crystal	symmetry	method	result	expt.
Yb	Fm$\bar{3}$m, #225	RPBE	length of lattice vector a 5.364 angstrom	a = 5.46 Å (fcc, 298 K)
L12 TmIn$_3$	-	PBE0	length of lattice vector a 4.584 angstrom	a = 4.561 Å (ordered Cu3Au type)
orthorhombic CsPbBr3	Pnma	HSE06 hybrid DFT	length of lattice vector a 8.482 angstrom; cell length b 11.825 angstrom; c-axis lattice parameter 8.214 angstrom	a = 5.874 Å (perovskite, on the paper's own axes)
tetragonal PbTiO3	P4mm	r2SCAN0	length of lattice vector a 3.818 angstrom; c-axis lattice parameter 4.475 angstrom	a = 3.9 Å (tetragonal perovskite, ceramic, 300 K, powder XRD)
Na2O2	P-62m	vdW-DF-cx	length of lattice vector a 6.245 angstrom; c-axis lattice parameter 4.490 angstrom	a = 6.22, c = 4.47 Å
orthorhombic perovskite SmScO$_3$	-	r2SCAN+D3	length of lattice vector a 5.759 angstrom; cell length b 7.936 angstrom; c-axis lattice parameter 5.497 angstrom	a = 5.762, b = 7.967, c = 5.534 Å (diffraction, on the paper's own axes)
C49 ZrSi$_2$	-	MS2	length of lattice vector a 3.690 angstrom; cell length b 14.802 angstrom; c-axis lattice parameter 3.651 angstrom	a = 3.72, b = 14.76, c = 3.67 Å (diffraction, on the paper's own axes)
Ag$_8$SnSe$_6$	Pmn2$_1$, #31	DFT (PBEsol)	length of lattice vector a 7.972 angstrom; cell length b 7.676 angstrom; c-axis lattice parameter 10.854 angstrom	a = 11.07 Å (β', 298 K, on the paper's own axes)
alpha-WB	-	rev-vdW-DF2	length of lattice vector a 3.135 angstrom; c-axis lattice parameter 16.932 angstrom	a = 3.115, c = 16.93 Å (α, MoB type)
YbAs	Fm$\bar{3}$m, #225	PBE+D3	length of lattice vector a 5.713 angstrom	a = 5.698 Å (NaCl type)
OsSb$_2$	Pnnm, #58	BLYP	length of lattice vector a 6.088 angstrom; cell length b 6.880 angstrom; c-axis lattice parameter 3.367 angstrom	a = 5.938, b = 6.696, c = 3.204 Å (298 K, diffraction, on the paper's own axes)
LaNi$_{12}$B$_6$	Cmc2$_1$, #36	HSE06 hybrid DFT	length of lattice vector a 9.498 angstrom; cell length b 7.356 angstrom; c-axis lattice parameter 11.022 angstrom	a = 9.598, b = 7.414, c = 11.075 Å (diffraction, on the paper's own axes)
Ni2ZrAl	Fm-3m	r2SCAN meta-GGA	length of lattice vector a 6.089 angstrom	a = 6.12 Å
CsMnBr3	P63/mmc	r2SCAN meta-GGA	length of lattice vector a 7.691 angstrom; c-axis lattice parameter 6.469 angstrom	a = 7.618 Å (CsNiCl3 type)
Ba$_3$Ho$_2$P$_4$S$_{16}$	Pbcn, #60	r2SCAN0	length of lattice vector a 19.232 angstrom; cell length b 10.324 angstrom; c-axis lattice parameter 12.655 angstrom	a = 19.088, b = 10.248, c = 12.565 Å (293 K, diffraction, on the paper's own axes)
Cs$_2$CuNbSe$_4$	Fddd, #70	optB88-vdW	length of lattice vector a 5.821 angstrom; cell length b 14.493 angstrom; c-axis lattice parameter 25.305 angstrom	a = 5.804, b = 14.486, c = 25.418 Å (293 K, X-ray diffraction, on the paper's own axes)